Within r²SCAN, Cs2ZnF5 [P4/mmm, No. 123] (under biaxial strain of +2% in the (001) plane, other dimensions fixed) (remark: without LO-TO splitting) is found to have a highest-frequency Γ mode without LO–TO splitting of 465 cm⁻¹.

Bi2O2S [P-3m1] (+1% biaxial strain in the (0001) plane) was studied in PET-OMat-S (machine-learned potential) (remark: without LO-TO splitting), where its highest-frequency Γ mode without LO–TO splitting equals 380 cm⁻¹.

Within r²SCAN, TlInSeI6 [I-4, No. 82] (remark: without LO-TO splitting) is found to have a highest-frequency Γ mode without LO–TO splitting of 172 cm⁻¹.

Within PET-OMAD-S (machine-learned potential), CrB-type vanadium monoboride (under biaxial strain of +1.2% in the (100) plane) (remark: without LO-TO splitting) is found to have a highest-frequency Γ mode without LO–TO splitting of 753 cm⁻¹.

CaCdZnS3 [Cm, No. 8] was studied in GGA-PBEsol (remark: without LO-TO splitting), where its highest-frequency Γ mode without LO–TO splitting equals 311 cm⁻¹.

Ga2Al3N3P2 [R3m, No. 160] was studied in r²SCAN (remark: without LO-TO splitting), where its highest-frequency Γ mode without LO–TO splitting equals 734 cm⁻¹.

Within GGA-PBEsol, Lu2YAlO6 [R-3, No. 148] (remark: without LO-TO splitting) is found to have a highest-frequency Γ mode without LO–TO splitting of 652 cm⁻¹.

TlCdRhCl6 [P312] (-1% biaxial strain in the (10-10) plane) was studied in GGA-PBEsol (remark: without LO-TO splitting), where its highest-frequency Γ mode without LO–TO splitting equals 323 cm⁻¹.

Ta3NbCo4Ge4 [P-43m] (+1% uniaxial strain along [110]) was studied in HSE (remark: without LO-TO splitting), where its highest-frequency Γ mode without LO–TO splitting equals 323 cm⁻¹.

Within GGA-PBEsol, Sc2Ge2S7 [C2/m, No. 12] (remark: without LO-TO splitting) is found to have a highest-frequency Γ mode without LO–TO splitting of 442 cm⁻¹.

Within rVV10, VF5 [P4/n] (remark: without LO-TO splitting) is found to have a highest-frequency Γ mode without LO–TO splitting of 741 cm⁻¹.

Within PET-MAD-S 1.6 (machine-learned potential), Ta2MoN3 [R32, No. 155] (+1% strain applied along the [0001] axis) (remark: without LO-TO splitting) is found to have a highest-frequency Γ mode without LO–TO splitting of 520 cm⁻¹.

Within r²SCAN, ordered SrS0.5Se0.5 [R-3m, No. 166] (remark: without LO-TO splitting) is found to have a highest-frequency Γ mode without LO–TO splitting of 212 cm⁻¹.

Within LDA, discandium carbide [P-3m1, No. 164] (remark: without LO-TO splitting) is found to have a highest-frequency Γ mode without LO–TO splitting of 487 cm⁻¹.

Ca2Cu2AsSb [P-6m2, No. 187] (under biaxial strain of -2.4% in the (10-10) plane) was studied in MACE-MPA-0 (machine-learned potential) (remark: without LO-TO splitting), where its highest-frequency Γ mode without LO–TO splitting equals 229 cm⁻¹.

AlSnO3 [P-31m, No. 162] was studied in PET-MAD-S 1.6 (machine-learned potential) (remark: without LO-TO splitting), where its highest-frequency Γ mode without LO–TO splitting equals 747 cm⁻¹.

Within PET-OMAD-S (machine-learned potential), La2YAlO6 [R-3] (remark: without LO-TO splitting) is found to have a highest-frequency Γ mode without LO–TO splitting of 637 cm⁻¹.

RbSrH2F [P4/mmm, No. 123] was studied in r²SCAN (remark: without LO-TO splitting), where its highest-frequency Γ mode without LO–TO splitting equals 1114 cm⁻¹.

Within HSE12s+SOC, MoZn2Ga [P4/mmm, No. 123] (remark: without LO-TO splitting) is found to have a highest-frequency Γ mode without LO–TO splitting of 243 cm⁻¹.

Sr2BiSb2 [Immm, No. 71] was studied in r²SCAN (remark: without LO-TO splitting), where its highest-frequency Γ mode without LO–TO splitting equals 139 cm⁻¹.

Within GGA-PBEsol, Be4TeO7 [F-43m, No. 216] (remark: without LO-TO splitting) is found to have a highest-frequency Γ mode without LO–TO splitting of 965 cm⁻¹.

CaF2 [Fm-3m] (+1.12% shear strain between [001] and [110]) was studied in r²SCAN (remark: without LO-TO splitting), where its highest-frequency Γ mode without LO–TO splitting equals 329 cm⁻¹. As measured, unstrained CaF2 (fluorite, Fm-3m) has a highest zone-centre phonon of 320 cm⁻¹ (Raman spectroscopy).

Within PET-OMAD-S (machine-learned potential), L12 TaRh3 [Pm-3m] (-2.4% uniaxial strain along [001]) (remark: without LO-TO splitting) is found to have a highest-frequency Γ mode without LO–TO splitting of 232 cm⁻¹.

CSi2 [I-4m2, No. 119] was studied in GGA-PBEsol (remark: without LO-TO splitting), where its highest-frequency Γ mode without LO–TO splitting equals 732 cm⁻¹.

ordered TaGe0.25Si1.75 [P4mm, No. 99] was studied in GGA-PBEsol (remark: without LO-TO splitting), where its highest-frequency Γ mode without LO–TO splitting equals 358 cm⁻¹.

Within PET-MAD-S 1.6 (machine-learned potential), LaInTe2 [R3m, No. 160] (remark: without LO-TO splitting) is found to have a highest-frequency Γ mode without LO–TO splitting of 119 cm⁻¹.

Sc6Sn2SiTe3 [C2/m] (at 2 GPa) was studied in r²SCAN (remark: without LO-TO splitting), where its highest-frequency Γ mode without LO–TO splitting equals 306 cm⁻¹.

CsCl-type SrCd was studied in SCAN (remark: without LO-TO splitting), where its highest-frequency Γ mode without LO–TO splitting equals 76 cm⁻¹.

Ga3AlAs2Sb2 [R3m, No. 160] was studied in SevenNet-0 (machine-learned potential) (remark: without LO-TO splitting), where its highest-frequency Γ mode without LO–TO splitting equals 323 cm⁻¹.

Within HSE, Ru2PtAl3 [Cmmm] (at 1.5 GPa) (remark: without LO-TO splitting) is found to have a highest-frequency Γ mode without LO–TO splitting of 359 cm⁻¹.

Within SevenNet-0+D3(BJ) (machine-learned potential), Ba4BiAsO8 [Cmmm] (remark: without LO-TO splitting) is found to have a highest-frequency Γ mode without LO–TO splitting of 597 cm⁻¹.

Within GGA-PBEsol, TaTiW [Imma, No. 74] (remark: without LO-TO splitting) is found to have a highest-frequency Γ mode without LO–TO splitting of 402 cm⁻¹.